First-principles data

Calculations on AcCd2BiO6 (R3) (biaxially strained by -3.6% in the (0001) plane) with r2SCAN meta-GGA yield a cell volume per atom of 14.9 Å³ per atom.
Calculations on Co4RhAl5 (P4/mmm) with MACE-MPA-0 (machine-learned potential) yield a cell volume per atom of 12.0 Å³ per atom.
In the lab, unstrained Na2H11PO8 (Pmn21) shows a volume of 9.72 Å³/atom (diffraction). Calculations on Na2H11PO8 (Pmn21) (uniaxial strain ∥ [100]: +3%) with PET-OMat-S+D3(BJ) (machine-learned potential) yield a cell volume per atom of 9.5 Å³ per atom.
With PET-OMat-S (machine-learned potential), we obtain for Au2CuSn (Fm-3m) (at a pressure of 4 GPa) a cell volume per atom of 17.6 Å³ per atom.
With DFT (PBEsol), we obtain for Ti3AlC2 MAX phase a cell volume per atom of 12.4 Å³ per atom.
With PET-OMAD-S (machine-learned potential), we obtain for Ga4BPAs4 (Imm2) a cell volume per atom of 20.1 Å³ per atom.
Calculations on Zr4AuCu (I422) with EAM (force field) yield a cell volume per atom of 20.6 Å³ per atom.
With PET-OMat-S (machine-learned potential), we obtain for Li2InNiF8 (Cmmm) (at 3 GPa) a cell volume per atom of 11.1 Å³ per atom.
With r2SCAN meta-GGA, we obtain for PtNiAl2 (Fm-3m) a cell volume per atom of 13.1 Å³ per atom.
With DFT (PBEsol), we obtain for Sc3Y2Ga2N7 (R3m) (biaxially strained by +2.4% in the (0001) plane) a cell volume per atom of 12.0 Å³ per atom.
Calculations on PdHgIn4 (R-3m) with DFT (PBEsol) yield a cell volume per atom of 23.8 Å³ per atom.
Calculations on Hg4SnS4Te (R3m) with rev-vdW-DF2 yield a cell volume per atom of 23.7 Å³ per atom.
With r2SCAN meta-GGA, we obtain for Ta7W (Cmmm) (uniaxial strain ∥ [100]: -2%) a cell volume per atom of 17.7 Å³ per atom.
Experiment gives Cu3Sn (Cmcm) a volume of 14.29 Å³/atom (293 K, diffraction). With HISS, we obtain for Cu3Sn (I4/mmm) a cell volume per atom of 14.3 Å³ per atom.
With DFT (PBEsol), we obtain for Pb2AlNbO6 (Fm-3m) a cell volume per atom of 12.0 Å³ per atom.
With HISS, we obtain for LuGaSn2 (P4/nmm) a cell volume per atom of 22.8 Å³ per atom.
With r2SCAN+rVV10, we obtain for Fr2NiH4 (I4/mmm) (at a pressure of 3 GPa) a cell volume per atom of 20.0 Å³ per atom.
With CHGNet 0.3.0 (machine-learned potential), we obtain for PtB2SiO6 (R-3) a cell volume per atom of 9.1 Å³ per atom.
With r2SCAN meta-GGA, we obtain for In2AlAsSb2 (F222) (uniaxial strain ∥ [001]: +1%) a cell volume per atom of 24.8 Å³ per atom.
Experiment gives unstrained Ta2PdS6 (C2/m) a volume of 19.25 Å³/atom (diffraction). With rVV10, we obtain for Ta2PdS6 (C2/m) (biaxially strained by +1% in the (100) plane) a cell volume per atom of 20.3 Å³ per atom.
Calculations on LiBa2AgAs2 (P-6m2) with N12 yield a cell volume per atom of 26.7 Å³ per atom.
With DFT (PBEsol), we obtain for Si2C3 (C2/m) (uniaxial strain ∥ [100]: -1%) a cell volume per atom of 9.8 Å³ per atom.
With HSE06 hybrid DFT, we obtain for Gd2Pt5Si2 (P4/mmm) a cell volume per atom of 17.3 Å³ per atom.
In experiments on PbTe (Fm-3m), the volume is 33.60 Å³/atom (diffraction). With r2SCAN+rVV10, we obtain for PbTe (P63mc) a cell volume per atom of 37.1 Å³ per atom.